Simulation summary

monoclinic Li₂SnO₃ [C2/c] | PBE | mean atomic volume 10.1 A^3/atom
InAl2As3 [P3m1] | PBEsol | C33 128.2 GPa | C44 30.19 GPa
monoclinic Ge₃Si₁₃ [Cm], +0.8% biaxial strain parallel to (001) | PET-OMAD-S (machine-learned potential) | mean atomic volume 20.7 A^3/atom
Ta2W2Ge3Si5 [Pm], +2.4% uniaxial strain along [001] | PET-OMAD-S (machine-learned potential) | mean atomic volume 14.7 A^3/atom
antiperovskite Ni₃InN | PBEsol | mean atomic volume 11.1 A^3/atom
tetragonal Pb₃ZrHf₂O₉ [P4mm] | PBE (remark: doubtful: it includes the strain energy of another functional's geometry) | E_f -2.54 eV/atom
L12 Pd₃Fe | PBEsol | volumetric mass density 11.13 g/cm3 | mean nearest-neighbour (NN) spacing 2.705 Å | a 3.825 Å | average nearest-neighbor distance at the 12-coordinate Pd site 2.705 Å [experiment: a = 3.849 Å]
monoclinic SrLa₂P₂Cl₂ [Cc] | PET-MAD-S 1.6 (machine-learned potential) | mean atomic volume 26.8 A^3/atom
tetragonal Sc₂IrCoO₆ [P4mm] | rev-vdW-DF2 | E_f -1.78 eV/atom
MgSn₂O₃, 2D form, ε = +4% along the shortest lattice translation, zero transverse strain | LDA | elastic strain energy 13.96 meV/atom | σ_2D (uniaxial, tensile positive) 3.158 N/m
hexagonal BaCl₂, uniaxial strain ε = -3% along [0001] | LAK | elastic strain energy 3.541 meV/atom | uniaxial stress (tension positive) -1.222 GPa
face-centered cubic Ba | WC | density of states within about 0.2 eV of the Fermi energy 1.637 states/eV per atom | Fermi velocity averaged over the Fermi surface 3.168 10⁵ m/s